First-principles data

Crystal & Symmetry & System & experiment & Method & Remark & V/N [Å^3/atom] \\
\hline
Ta$_{3}$PdIr$_{2}$ & P4/mmm, No. 123 & - & - & MACE-MPA-0 (machine-learned potential) & - & 16 \\
IrIn2BiO8 & Cmmm & -0.8% biaxial strain in the (001) plane & - & PBEsol & - & 13 \\
Hf$_{4}$ZrTiS$_{2}$Se$_{10}$ & P1, No. 1 & (001) biaxial strain, ε = +3% & - & MACE-MPA-0+D3(BJ) (machine-learned potential) & - & 24 \\
C$_{2}$N$_{2}$ & Pbca, No. 61 & under 2 GPa pressure & - & r²SCAN+D3(BJ) & - & 14 \\
Mn3P & Cmcm & - & Mn3P (I-4): volume 12.13 Å³/atom (diffraction) & PBEsol & - & 11 \\
MgCd$_{6}$S$_{7}$ & R3m, No. 160 & (0001) biaxial strain, ε = +1.5% & - & r²SCAN & - & 25 \\
Cd3Sn2SeTe4 & R3m & - & - & PBEsol & doubtful: it relaxed to a cell whose proportions differ from the given one's by over 8% & 28 \\
Sc$_{2}$In$_{2}$Al$_{3}$As$_{7}$ & Cm, No. 8 & - & - & r²SCAN & - & 20 \\
Ag2C3S3 & P-1 & - & - & PET-OMAD-S (machine-learned potential) & - & 17 \\
BiAsS$_{3}$ & R3m, No. 160 & - & - & r²SCAN+D4 & - & 23 \\
V$_{5}$RhCd$_{2}$ & P$\bar{4}$m2, No. 115 & - & - & PBEsol & - & 14 \\
Mg2Cd3Te5 & I-4m2 & - & - & BLYP & - & 37 \\
Zr3TiSe8 & Cmmm & -1.5% uniaxial strain along [010] & - & SOGGA & - & 24 \\
TaWNb$_{2}$Si$_{4}$As$_{4}$ & I4mm, No. 107 & - & - & PET-OMat-S (machine-learned potential) & - & 16 \\
Bi$_{3}$SbV$_{4}$O$_{16}$ & P2, No. 3 & (100) biaxial strain, ε = -1.6% & - & r²SCAN & - & 13 \\
Fe$_{7}$Cr$_{6}$ & R$\bar{3}$m, No. 166 & (0001) biaxial strain, ε = -1% & - & MEAM (force field) & - & 12 \\
CO2-III & Cmce & - & CO2 (Pa-3): volume 14.82 Å³/atom (150 K, diffraction) & rVV10 & doubtful: two programs disagree under rVV10 & 14 \\
La$_{3}$LuSc$_{2}$O$_{9}$ & P3m1, No. 156 & (0001) biaxial strain, ε = -2% & - & r²SCAN & - & 14 \\
Hf4ZnGaN2 & P-6m2 & - & - & r²SCAN & - & 15 \\
ordered Mg$_{0.5}$Zn$_{0.5}$Ti$_{2}$Ag & R$\bar{3}$m, No. 166 & - & - & vdW-DF2 & - & 19 \\
B2 TiRu & Pm$\bar{3}$m, No. 221 & - & volume 14.47 Å³/atom (diffraction) & SCAN & - & 14 \\
ordered LaCuAl$_{0.5}$Ga$_{2.5}$ & Amm2, No. 38 & uniaxial [001] strain of +2.4% & - & r²SCAN & - & 19 \\
ordered AlP$_{0.8}$Sb$_{0.2}$ & R3m, No. 160 & uniaxial [0001] strain of -0.75% & - & r²SCAN & - & 22 \\
Mg$_{2}$Ti$_{4}$CN & P$\bar{3}$m1, No. 164 & uniaxial [0001] strain of -2% & - & r²SCAN & - & 15 \\
Fe6Co & R-3m & at 1.5 GPa & - & PBEsol & - & 11 \\
ordered LaAs$_{0.8}$Sb$_{0.2}$ & I4/mmm, No. 139 & (001) biaxial strain, ε = +0.75% & - & PBEsol & - & 30 \\
LiCu2TaSeS3 & Cm & - & - & PBEsol & - & 23 \\
BaSc$_{2}$SnO$_{6}$ & P4/mmm, No. 123 & - & - & r²SCAN & - & 14 \\
Hf$_{2}$FeCd & P4/mmm, No. 123 & - & - & LDA & - & 17 \\
8H-SiC & - & (11$\bar{2}$0) biaxial strain, ε = -1.6% & unstrained SiC (8-layer polytype, P63mc): volume 10.34 Å³/atom (diffraction) & PBEsol & - & 10 \\
Li$_{3}$AsSSe$_{3}$ & Cm, No. 8 & Cm ordering, 50% unlike pairs & - & MACE-MPA-0 (machine-learned potential) & - & 24 \\
Np & P4/nmm, No. 129 & - & Np (Pnma): volume 19.22 Å³/atom (diffraction) & PBEsol & - & 18 \\